Task: estimate the GW (G0W0@r2SCAN) result for MgCu2SiS4 (Pmn21).
Answer: calculated largest gap near E_F 2.678 eV and calculated energy separation between the highest filled and lowest empty states 2.678 eV
Measurements on it find a band gap of 3.2 eV (powder, UV/Vis/NIR diffuse reflectance).